Simulation summary

Q: What does DFT (LDA) give for a sheet of hexagonal GaTe (P63/mmc) (2 layers)?
A: The EA is 4.28 eV.

Q: What does DFT (LDA) give for an orthorhombic barium silver titanium selenide BaAg2TiSe4(001) slab (I222, No. 23) (12.6 Å film)?
A: The EA is 4.51 eV.

Q: What does DFT-PBE give for the (110) surface of GeSiO4 (C2221) (5.0 Å film)?
A: The EA is 4.28 eV.

Task: estimate the DFT-PBEsol result for a trigonal Zn2SSe(11-20) slab (P3m1, No. 156) (7.8 Å film).
Answer: EA 3.60 eV

Task: estimate the HSE06@PBE result for a monoclinic Al2Ga2P3As(010) slab (Cm, No. 8) (3.9 Å film).
Answer: EA 3.43 eV

Q: What does WC give for a (11-20) slab of strontium cadmium antimonide SrCd2Sb2 (about 9 Å thick, with As for the outermost Sb)?
A: The EA is 3.31 eV.

Task: estimate the HSE06@PBE result for a 2D sheet of Si3H.
Answer: EA 3.48 eV

Task: estimate the DFT-r2SCAN result for the (010) surface of GeSi2 (Imm2) (17.7 Å film, hydrogen-capped).
Answer: EA 3.67 eV

Task: estimate the DFT-r2SCAN result for a diamond-cubic germanium(001) slab (Fd-3m, No. 227) (14.4 Å film, hydrogen-capped).
Answer: EA 3.87 eV

Task: estimate the DFT-PBEsol result for a wurtzite indium antimonide(10-10) slab (15.9 Å film).
Answer: EA 4.14 eV
In the lab, InSb (F-43m) shows an electron affinity of 4.59 eV.

Q: What does PBE+D3(BJ) give for a 2D sheet of rhombohedral Sb2Se2Te (R3m, No. 160) (1 layer) (remark: doubtful)?
A: The EA is 4.65 eV.

Q: What does DFT-PBEsol give for the (010) surface of HfZrS4 (P21/c) (6.3 Å film)?
A: The EA is 4.58 eV.

Task: estimate the DFT (LDA) result for a 2D sheet of monoclinic hafnium tin sulfide HfSnS4 (C2/m, No. 12) (1 layer).
Answer: EA 6.51 eV

Task: estimate the rev-vdW-DF2 result for a sheet of Sn2SSe3 (P21/m) (3 layers) (remark: doubtful).
Answer: EA 5.60 eV

Q: What does HSE06@PBE give for the (11-20) surface of wurtzite ZnTe (P63mc) (8.6 Å film)?
A: The EA is 2.85 eV.
Measurements on ZnTe (F-43m) find an electron affinity of 3.5 eV (approximate value).

Task: estimate the DFT-PBE result for a rhombohedral gallium aluminum antimonide GaAlSb2(11-20) slab (R3m, No. 160) (8.6 Å film).
Answer: EA 3.87 eV